1. Hg3MgS2Se2 (space group Fmm2): GGA-PBEsol minimum optical phonon frequency ω_min at the Γ point (imaginary modes negative) 24.30 1/cm, lattice thermal conductivity (κxx + κyy + κzz)/3 at room temperature 0.799 W m⁻¹ K⁻¹, average lattice thermal conductivity of the isotopically pure crystal at room temperature 0.802 W m⁻¹ K⁻¹
2. Mn3Ni (space group Pm-3m): GGA-PBEsol (remark: doubtful) minimum optical phonon frequency ω_min at the Γ point (imaginary modes negative) 57.85 1/cm
3. Cu2Ge2Zr (space group I4/mmm): HSE06 minimum optical phonon frequency ω_min at the Γ point (imaginary modes negative) 79.37 1/cm
4. Co2AlSi (space group Fm-3m), +1.6% biaxial strain in the (110) plane, other dimensions held: r²SCAN minimum optical phonon frequency ω_min at the Γ point (imaginary modes negative) 230.1 1/cm
5. AlV3 (space group Pm-3n): PET-OMat-S (machine-learned potential) minimum optical phonon frequency ω_min at the Γ point (imaginary modes negative) 96.53 1/cm
6. silicon disulfide (SiS2) (space group Pnnm): r²SCAN minimum optical phonon frequency ω_min at the Γ point (imaginary modes negative) -184.2 1/cm
7. GdPdSb (space group F-43m): PET-OMat-S (machine-learned potential) minimum optical phonon frequency ω_min at the Γ point (imaginary modes negative) 128.5 1/cm
8. BiIn2Se (space group R-3m), in the In2BiTe lattice: HSE06 minimum optical phonon frequency ω_min at the Γ point (imaginary modes negative) 13.30 1/cm
9. Ag2CdGeS2Se2 (space group Fmm2): GGA-PBEsol minimum optical phonon frequency ω_min at the Γ point (imaginary modes negative) 27.73 1/cm, lattice thermal conductivity (κxx + κyy + κzz)/3 at room temperature 0.701 W m⁻¹ K⁻¹, average lattice thermal conductivity of the isotopically pure crystal at room temperature 0.705 W m⁻¹ K⁻¹
10. quartz-type germanium dioxide, +1.6% [1-100] uniaxial strain: GGA-PBEsol minimum optical phonon frequency ω_min at the Γ point (imaginary modes negative) 111.1 1/cm, one-third of the trace of the high-frequency dielectric tensor 3.193, orientationally averaged refractive index in the long-wavelength limit 1.787 [measured: unstrained GeO2 (P42/mnm): electronic permittivity 4.1 (in the basal plane); unstrained GeO2 (quartz, P3121): refractive index 1.735]
11. GeSn6C (space group P3m1), +2.4% biaxial strain in the (0001) plane: r²SCAN minimum optical phonon frequency ω_min at the Γ point (imaginary modes negative) 30.26 1/cm
12. Sb4Se3 (space group R-3m), +2% [1-100] uniaxial strain: rVV10 minimum optical phonon frequency ω_min at the Γ point (imaginary modes negative) 26.99 1/cm
13. Br6K2LuRb (space group R3): MACE-MPA-0 (machine-learned potential) minimum optical phonon frequency ω_min at the Γ point (imaginary modes negative) 34.32 1/cm
14. L21 AlCu2Ti, +1.5% [110] uniaxial strain: HISS minimum optical phonon frequency ω_min at the Γ point (imaginary modes negative) 145.4 1/cm
15. Ge2SnTe2Ti (space group P4mm), ε = +2.4% along [001], all other strain components zero: HSE06 minimum optical phonon frequency ω_min at the Γ point (imaginary modes negative) 23.68 1/cm
16. WPt5 (space group P-62m), +3% uniaxial strain along [1-100]: SevenNet-0 (machine-learned potential) minimum optical phonon frequency ω_min at the Γ point (imaginary modes negative) 60.85 1/cm